DFT results

Al4GaNP4 (Imm2), -2% uniaxial strain along [001] by LDA => electron effective mass m* 0.20 mₑ
C2H2BClF3N (P-1), at 1.5 GPa by r²SCAN+D3(BJ) => atomic volume 11.1 Å^3/atom [measured: C2H2BClF3N (P-1) at ambient pressure: volume = 12.98 Å³/atom (173 K, diffraction)]